- Cu2Ge3Sr3 [Cmcm, No. 63], (110) surface plane, 7.9 Å film: r²SCAN+rVV10 (remark: doubtful: it includes the strain energy of another functional's geometry) surface energy per unit area 1.04 J m⁻²
- AgCdInS3 [Cm], (010) surface, 4.1 Å film: HISS electron affinity 3.59 eV
- Sc2O2ClBr, Te substituting for Br in a sheet, 1 in 4: DFT-HSE06 theoretical max. energy gap near EF 1.814 eV, theoretical energy gap between occupied and unoccupied states 1.148 eV, total magnetic moment per cell 1 μ_B, largest local spin magnetic moment μ_spin 0.593 μ_B
- akimotoite (magnesium metasilicate) [R-3, No. 148], Pt_{Si} defect, 1 in 8: LC-ωPBE theoretical max. energy gap near EF 11.35 eV, theoretical energy gap between occupied and unoccupied states 11.35 eV [measured: undoped MgSiO3 (enstatite, Pbca): band gap = 8.8 eV (300 K, normal-incidence specular reflectance)]
- Ba2O6ScZr [Fm-3m, No. 225], Zr_{i}^0 defect, 30-atom cell, from the pure elements: MACE-MPA-0 (machine-learned potential) formation enthalpy -4.02 eV
- Ag9Cu [Pmmm], (110) surface, 6.9 Å film: r²SCAN+D3(BJ)-ATM (remark: doubtful) workfunction 4.47 eV
- AgCu3Al12 [Fmmm], Li substituting for Cu (next to 4 Ag and 8 Al), 1 in 6: DFT-PBEsol (remark: doubtful: it relaxed to a cell whose proportions differ from the given one's by over 8%) substitution energy -0.13 eV
- ordered In0.8Al0.2P [I-4m2, No. 119], (100) surface plane, 4.1 Å film: HSEsol ionisation energy 5.89 eV
- PtSTe [C2/m], neutral O interstitial, 36-atom cell, from the pure elements: r²SCAN+D3(BJ) formation enthalpy -0.79 eV
- CaCo2Si2 [I4/mmm], (100) surface, 5.8 Å film: HSEsol average DOS within approximately ±0.2 eV of the Fermi level 0.533 states/eV per atom
- PBr5 (phosphorus pentabromide) [Pbcm, No. 57], O_{i}^0 defect, 48-atom cell, Br-rich: TM (remark: doubtful: it includes the strain energy of another functional's geometry) formation enthalpy 0.94 eV
- Fe2Pt9Zn [P4/mmm, No. 123], V_{Pt}^0 defect (site 1 of 4), 48-atom cell: DFT-r2SCAN average DOS within approximately ±0.4 eV of the Fermi level 0.681 states/eV per atom, DOS spin polarization near EF -6.42 %, total magnetic moment per cell 37.4 μ_B, largest local spin magnetic moment μ_spin 3.578 μ_B
- Bi3Fe3O12PbTi [P1, No. 1], Pb_{Bi}^0 defect (site 2 of 3), 40-atom cell, from the pure elements: DFT-HSE06 (remark: not the ground state) formation enthalpy 1.64 eV
- Cu2GeSe3 (copper germanium selenide) [P31m, No. 157], V_{Se}^0 defect (next to 2 Cu and 2 Ge), 36-atom cell: DFT-r2SCAN avg. 1NN radial relaxation around the defect (+ outward, − inward) 0.043 angstrom, maximum atomic displacement in the host lattice 0.513 angstrom
- SiC (silicon carbide) [Imm2, No. 44]: GFN1-xTB (tight binding) average DOS within approximately ±0.4 eV of the Fermi level 0.216 states/eV per atom
- CsORb [R3m, No. 160], (11-20) surface plane, 4.1 Å film: SevenNet-l3i5 (machine-learned potential) surface energy per unit area 0.19 J m⁻²
- SSeSi [P21/c, No. 14], ultrathin sheet, 1 layer: HISS electron affinity 2.86 eV
- Cu4Ti3 [I4/mmm, No. 139], Cd_{Ti} defect (10-fold site), 1 in 15: DFT-HSE06 average DOS within approximately ±0.4 eV of the Fermi level 0.333 states/eV per atom, DOS spin polarization near EF -4.12 %, total magnetic moment per cell 0.974 μ_B, largest local spin magnetic moment μ_spin 0.293 μ_B
- Re4Al11 [P-1], Ge substituting for Al (site 2 of 6), 4.55% Ge: r²SCAN+SOC average DOS within approximately ±0.4 eV of the Fermi level 0.182 states/eV per atom
- Al2CaPtZn [I4mm, No. 107], O_{i}^0 defect, 25-atom cell: rVV10+U average DOS within approximately ±0.4 eV of the Fermi level 0.437 states/eV per atom
- AlFe2Ge [Fm-3m, No. 225], Zn_{Fe} defect, 1 in 16: DFT-r2SCAN (remark: doubtful: the cells may be in different spin or electronic states, so their differences needn't come from the stated change) substitution energy 0.22 eV
- ceria (CeO2) [Fm-3m], (110) surface, 9.5 Å film: DFT-r2SCAN theoretical Eg (direct) 1.835 eV [measured: bulk CeO2 (cubic fluorite, Fm-3m): smallest direct gap = 3.27 eV (powder, UV-vis absorption)]
- ZrTaW2C4 [P21/m]: HLE17 average DOS within approximately ±0.4 eV of the Fermi level 0.270 states/eV per atom
- AsSeCl [C2/m], sheet, 2 layers: EV93 electron affinity 4.27 eV
- MoW6 [I4/mmm, No. 139], (100) surface plane, 4.7 Å film: DFT-HSE06 (remark: doubtful: it includes the strain energy of another functional's geometry) surface energy per unit area 4.51 J m⁻²
- CdGaInSe2Te2 [C2, No. 5]: DFT-r2SCAN volume 31.5 Å3/atom
- Ba5P4 [Cmce, No. 64], (001) surface plane, 16.7 Å film: HSE12s theoretical Eg (direct) 1.217 eV
- Ga3RhSc4 [P4/mmm, No. 123], (110) surface plane, 7.0 Å film: r²SCAN+SOC workfunction 3.96 eV
- PV3 [Pm-3n, No. 223], Cl_{P} defect, 1 in 8: PET-MAD-S 1.6 (machine-learned potential) substitution energy 4.06 eV
- CoRhV6 [Pm-3, No. 200], Vac_{Rh}^0 defect, 32-atom cell: optB86b-vdW average DOS within approximately ±0.4 eV of the Fermi level 1.174 states/eV per atom
- Al2As3B3Sb2 [C2, No. 5], Sn_{Al} defect (site 2 of 2), 1 in 10: PET-OMat-S (machine-learned potential) substitution energy 1.46 eV
- Al3Pt [Pnma, No. 62], (010) surface plane, 11.5 Å film: v2-sregTM average DOS within approximately ±0.2 eV of the Fermi level 0.293 states/eV per atom